formula & symmetry & case & experiment & functional & remark & theoretical band-gap energy [eV] \\
\hline
Ga$_{2}$AlB$_{2}$N$_{5}$ & Imm2, no. 44 & applied [010]–[001] shear of +3.6% & - & r²SCAN & - & 3.42 \\
C$_{4}$H$_{15}$B$_{11}$Br$_{6}$Pb & P$\bar{1}$, no. 2 & - & - & DD-RSH-CAM & - & 6.52 \\
ZnSnAsP & I212121 & - & - & LDA & - & 0.20 \\
In$_{3}$Al$_{3}$PSb$_{5}$ & Pmm2, no. 25 & same cell size and shape as In$_{3}$Ga$_{3}$PSb$_{5}$ & - & HSE & - & 0.00 \\
C40 chromium disilicide & P6$_{2}$22, no. 180 & -1.5% (0001) biaxial strain & unstrained CrSi2 (C40 hexagonal, P6222): band gap = 0.35 eV (indirect) & MVS & - & 0.33 \\
ordered Cs$_{0.5}$Rb$_{0.5}$Ag$_{3}$Te$_{2}$ & C2/m, no. 12 & -1.6% [001] uniaxial strain & - & LDA & - & 1.81 \\
Sc3CoIn & P63/mmc & - & - & mBEEF & - & 0.00 \\
SrCa$_{4}$Bi$_{2}$O$_{2}$ & Pmm2, no. 25 & - & - & HSE & - & 1.19 \\
ordered Ga$_{0.5}$Al$_{0.5}$P$_{0.25}$As$_{0.75}$ & P3m1, no. 156 & +2% strain along [0001], no Poisson relaxation & - & SCAN & - & 1.31 \\
PbTi2SiO6 & Fm-3m & at 8 GPa & - & HSE & - & 2.60 \\
Ca2TeF2 & P-3m1 & -1% biaxial strain in the (11-20) plane & - & DD-r2SCANH & - & 3.28 \\
Ag$_{2}$ZnO$_{4}$ & Fd$\bar{3}$m, no. 227 & same cell size and shape as Cu$_{2}$ZnO$_{4}$ & - & HSE & doubtful: a missing or small moment may come from starting with too little spin, or none & 0.00 \\
AgZn$_{5}$ & P4/mmm, no. 123 & - & - & LAK & - & 0.00 \\
MnBPb & P2$_{1}$/m, no. 11 & +−+− spin arrangement & - & HSE & - & 0.00 \\
indium oxide (In$_{2}$O$_{3}$) & Cmc2$_{1}$, no. 36 & - & In2O3 (Ia-3): optical gap = 3.75 eV (direct, undoped) & HSE & - & 2.71 \\
Ta3O8 & Pmma & +1.5% uniaxial strain along [010] & - & HSEsol & - & 0.00 \\
In$_{2}$GeF$_{4}$ & I4/mmm, no. 139 & - & - & evGW0@r2SCAN & - & 1.90 \\
TaPd6Zn & P4/mmm & at 12 GPa & - & HSE12s & - & 0.00 \\
Pr$_{2}$HfN$_{2}$S$_{2}$ & I4/mmm, no. 139 & - & - & HSE & doubtful & 1.49 \\
Ca3Mg2Cu2As4 & P-3m1 & - & - & SCAN & - & 0.53 \\
TaMoRu3Co3 & No. 115 & +1.5% shear strain between [100] and [001] & - & r²SCAN & - & 0.00 \\
Cr2B & Fddd & +2.4% biaxial strain in the (001) plane & unstrained Cr2B (Fddd): band gap = 0 eV (a metal, no gap) & PBEsol+DMFT & - & 0.00 \\
TaW$_{4}$MoN$_{6}$ & P$\bar{6}$m2, no. 187 & - & - & WC & - & 0.00 \\
CdC$_{2}$N$_{2}$S$_{2}$ & C2/c, no. 15 & - & - & HSE & - & 3.87 \\
La2Rh4PdBi3 & P-4m2 & - & - & GGA-PBEsol & - & 0.00 \\
In2SeS & P-6m2 & - & - & PBE0@PBE & - & 1.93 \\
Ni$_{2}$PdSn$_{2}$ & P3m1, no. 156 & +0.5% (0001) biaxial strain & - & HSE & - & 0.00 \\
Cr$_{3}$B$_{4}$ & Immm, no. 71 & - & band gap = 0 eV (metallic, no gap) & r²SCAN & - & 0.00 \\
GeSnC & Fdd2, no. 43 & - & - & HISS & - & 0.00 \\
InAl7As8 & Pmm2 & - & - & B1WC & - & 2.11 \\
Ca$_{4}$Cd$_{2}$As$_{2}$BiSb & Cm, no. 8 & - & - & PBEsol+D3 & - & 0.47 \\
LiLuPtGe & F$\bar{4}$3m, no. 216 & - & - & HSE & - & 0.82 \\